Calculated properties

Mg₃ZnO₄ (#123), uniaxially strained by -4.5% along [100], zero transverse strain by B1WC -> calculated bandgap energy 4.36 eV
InSn (#221) by PBEsol+SOC -> calculated bandgap energy 0.00 eV; vs measured: InSn (phase not stated): band gap 0 eV (a metal, no gap)
ReMo2Se2Te4 (P-6m2) by HSE06 -> calculated bandgap energy 0.00 eV
Sr₂MnO₂F₂ (#139), using the Sr₂CuO₂F₂ cell parameters by HSE06 (remark: doubtful: the cells may be in different spin or electronic states, so their differences needn't come from the stated change) -> calculated bandgap energy 0.00 eV
Ti4InGeN2 (P-6m2) by HSE06 -> calculated bandgap energy 0.00 eV
Er₃InN (#221) by HISS -> calculated bandgap energy 0.00 eV
6H-PbI₂ (#156) by evGW0@r2SCAN -> calculated bandgap energy 3.41 eV; vs measured: PbI2 (P-3m1): band gap 2.32 eV (298 K, direct)
marcasite FeTe2 (Pnnm), at 3 GPa by PBEsol -> calculated bandgap energy 0.00 eV; vs measured: FeTe2 (marcasite, Pnnm) at ambient pressure: band gap 0.92 eV (polycrystal, thermal gap, from data above 600 K)
Mg₄RhCu (#97), +6.75% [110]/[001] shear strain by LDA (VWN) -> calculated bandgap energy 0.00 eV
BaAgAuSiSe4 (C2) by LDA -> calculated bandgap energy 0.16 eV
Rb₂MgZn₂Se₄ (#12) by HSE06 -> calculated bandgap energy 2.98 eV
InGaPSb (#156), +4.5% [0001]/[1-100] shear strain by HISS -> calculated bandgap energy 0.91 eV
In₇PAs₆ (#160), under 2 GPa by HISS+SOC -> calculated bandgap energy 0.98 eV
rhombohedral KNbO3 (R3m), -2% biaxial strain in the (0001) plane by PBEsol -> calculated bandgap energy 2.06 eV
HfZr₅Ga₃O₃ (#8) by PBEsol -> calculated bandgap energy 0.00 eV
Sc2CS (R-3m) by LDA (VWN) -> calculated bandgap energy 0.00 eV
orthorhombic Sb2Se3 (Pnma) by optB88-vdW -> calculated bandgap energy 0.80 eV; vs measured: band gap 1.2 eV (orthorhombic, 0 K, approximate)
Hf₂ZrS₂Se₄ (#12) by r2SCAN+D3(BJ) -> calculated bandgap energy 0.88 eV
Al₈P₃As₄Sb (#6) by LAK -> calculated bandgap energy 1.32 eV
ScAl₅N₆ (#156), biaxial ε∥ = -3%, (0001) plane by r2SCANh -> calculated bandgap energy 4.02 eV
CsKLi₂Te₂ (#99) by r2SCAN -> calculated bandgap energy 2.69 eV
Li2O (P42/mnm) by PBEsol -> calculated bandgap energy 3.48 eV; vs measured: Li2O (Fm-3m): band gap 8.0 eV (single crystal)
Cd3Cu (Pmm2) by PBEsol -> calculated bandgap energy 0.00 eV
Sr2CN2F2 (P-3m1) by HSE06 -> calculated bandgap energy 4.97 eV
NbRhNi (#107), using the NbRhAu cell parameters by AM05 -> calculated bandgap energy 0.00 eV
Zr₂InAl (#119) by LDA -> calculated bandgap energy 0.00 eV
GeTe (#36), using the SiTe cell parameters by HSE06 -> calculated bandgap energy 0.00 eV; vs measured: unstrained GeTe (distorted rock salt, R3m): band gap 0.6 eV
Hf₃Si₄C₇ (#160) by r2SCAN -> calculated bandgap energy 1.21 eV
KRhSSe (#160) by HSE06 -> calculated bandgap energy 2.05 eV
ScGeSbSe4 (R3m) by r2SCAN+rVV10 -> calculated bandgap energy 0.28 eV
wurtz-stannite Ag₂CdSiS₄, (010)-plane biaxial strain: +2.4%, cell clamped out of plane by DD-PBE0 -> calculated bandgap energy 2.24 eV; vs measured: unstrained Ag2CdSiS4 (Pmn21): band gap 2.56 eV (powder, diffuse reflectance)
Cd₂SeTe (#156) by HSE06 -> calculated bandgap energy 0.99 eV